When MnCdTe2 (space group R3m) (spins alternating (0001) planes) is calculated with PBEsol, the cell volume per atom is 32 Å³/atom.
When BeAl (space group P-6m2) (at 8 GPa) is calculated with LDA, the volumetric strain is -6.826 %.
When InAlN₂O₈ (space group C2) is calculated with PBE, the hole effective mass (harmonic mean over directions) is 3.624 m_0.
We ran PBEsol on orthorhombic calcium difluoride (-1% strain applied along the [010] axis) and found that its hole effective mass (harmonic mean over directions) is 2.133 m_0, its energy difference ΔE with respect to the unstrained lattice is 0.443 meV per atom and its σ_uniaxial (tensile > 0) is -1.011 GPa.
When Pt₁₂ZnAl₃ (space group P4/mmm) is calculated with TPSS, the electronic DOS in a window of about ±0.4 eV centered on the Fermi energy is 0.657 states/eV per atom.
When CoNi₂Cu (space group C2/m) ((001) plane strained biaxially by +2%, remaining dimensions unchanged) is calculated with PBE, the electronic DOS in a window of about ±0.2 eV centered on the Fermi energy is 1.074 states/eV per atom, the average electron speed at the Fermi level is 2.618 10⁵ m/s, the spin polarization around the Fermi energy is -67.34 % and the largest local magnetic moment (spin contribution) is 1.740 μ_B.
When LuY₂Fe₃Ge₆ (space group Cmmm) is calculated with PBE, the computed gap between occupied and unoccupied bands at the sampled k-points (may overestimate the band gap, reported as 0 below 0.1 eV) is 0.00 eV.
When lutetium orthotantalate (space group Imm2) is calculated with MACE-MPA-0+D3(BJ) (machine-learned potential), the heat of formation is -3.4 eV/atom.
We ran MACE-MPA-0+D3(BJ) (machine-learned potential) on TiGeO₄ (space group F4̄3m) (remark: without LO-TO splitting) and found that its highest phonon wavenumber at q = 0 (without LO–TO splitting) is 945 cm-1.
In experiments on InAs (F-43m), the Young's modulus is 76 GPa (polycrystal). In experiments on InAs (zincblende, F-43m), the shear modulus is 31.4 GPa (isotropic polycrystal average). When wurtzite indium monoarsenide is calculated with AM05 (remark: doubtful), the G_VRH is 24.65 GPa, the E_VRH is 64.15 GPa, the elastic modulus C11 is 89.23 GPa, the elastic modulus C12 is 42.84 GPa, the elastic modulus C13 is 28.88 GPa and the elastic modulus C33 is 104.7 GPa.
When a sheet of SbP is calculated with PBE, the computed energy gap is 0.3 eV.
When IrCo₅ (space group Amm2) (P = 3 GPa) is calculated with PBE, the longest Ir bond length in the first coordination shell is 2.581 angstrom and the volumetric strain is -1.325 %.
When TiZrS₄ (space group P3̄m1) (under biaxial strain of -2.4% in the (0001) plane) is calculated with r2SCAN+D3(BJ), the cell volume per atom is 20 Å³/atom.
When Al₄GeO₈ (space group C2/m) is calculated with PBEsol, the cell volume per atom is 10 Å³/atom.
When realgar (AsS) (space group P21/c) is calculated with LDA, the hole effective mass (harmonic mean over directions) is 1.156 m_0.
Experimentally, MgZn2O3 (alloy, P63mc) has a band gap of 3.99 eV (film, optical transmission). We ran PBE on MgZn₂O₃ (space group P3m1) and found that its computed direct band gap is 1.167 eV.
We ran PBEsol on lead niobate (space group R3) and found that its heat of formation is -2.5 eV/atom.
When Mg₂SnGeO₆ (space group R3) is calculated with PBE, the computed direct band gap is 2.473 eV.
We ran B3LYP on Sc2AlGaO6 (space group R3) and found that its computed energy gap is 7.0 eV.
When Sc2InN3 (space group C2/m) (C2/m order with 50% unlike pairs) is calculated with r2SCAN, the cell length a is 16.72 angstrom, the b is 3.231 angstrom, the lattice parameter c is 5.594 angstrom, the crystal density is 5.745 g/cc, the mean nearest-neighbour distance is 2.252 angstrom and the conventional unit-cell parameter β is 109.2 deg.
We ran SevenNet-0 (machine-learned potential) on MgCuZn2O4 (space group P-42m) and found that its elastic modulus C44 is 49.53 GPa.
Experimentally, Eu2OI2 (Ibam) has a = 7.428, b = 13.071, c = 6.489 Å (single crystal, single-crystal diffraction, on the paper's own axes). When Eu2OI2 (space group Ibam) is calculated with PBE+U, the cell length a is 7.718 angstrom, the b is 12.90 angstrom and the lattice parameter c is 6.492 angstrom.
As measured, AlN (F-43m) has a smallest direct gap of 5.93 eV (film, spectroscopic ellipsometry). When aluminium nitride (space group P6₃/mmc) is calculated with GW (G₀W₀@PBE), the computed direct band gap is 6.255 eV.
When Li4NH (I41/a) is measured, a = 4.886, c = 9.918 Å (tetragonal low-temperature phase, 298 K, powder XRD). We ran PBEsol on Li4NH (space group I41/a) and found that its cell length a is 4.811 angstrom, its lattice parameter c is 9.812 angstrom, its crystal density is 1.251 g/cc and its mean nearest-neighbour distance is 1.926 angstrom.
When Zn₄SbB₃O₁₀ (space group Cm) is calculated with MACE-MPA-0 (machine-learned potential), the B_0 is 62 GPa.
We ran PBE+D3(BJ) on Al3B5As8 (space group P3m1) and found that its crystal density is 4.644 g/cc, its mean nearest-neighbour distance is 2.123 angstrom, its cell length a is 3.400 angstrom, its lattice parameter c is 26.23 angstrom and its mean radius of the first coordination shell around the arsenic site is 2.257 angstrom.
We ran PW91 on WIrO₄ (space group Cmmm) (-2.4% strain along the [010] axis, no transverse cell relaxation) and found that its computed energy gap is 0.0 eV.
We ran PBE+D3(BJ) on HfZrS₄ (space group P2/m) (+2.25% shear, axes [010] and [100]) and found that its lowest optical phonon frequency at Γ (imaginary shown as negative) is 64.19 cm-1.
When CdHgZn₂S₄ (space group P3m1) ((0001) plane strained biaxially by +2.4%, remaining dimensions unchanged) is calculated with SevenNet-0 (machine-learned potential), the energy difference ΔE with respect to the unstrained lattice is 9.963 meV per atom and the average in-plane stress (tensile positive) is 2.698 GPa.
When HfTa2W2Cr (space group C2/m) is calculated with PBE, the cell volume per atom is 17 Å³/atom.
When SnTiI₈ (space group P2) is calculated with MS2 (remark: doubtful), the hole effective mass (harmonic mean over directions) is 0.714 m_0.
Experiment gives Na2Se (Fm-3m) a volume of 26.31 Å³/atom (diffraction). When antifluorite disodium selenide is calculated with r2SCAN, the cell volume per atom is 26 Å³/atom.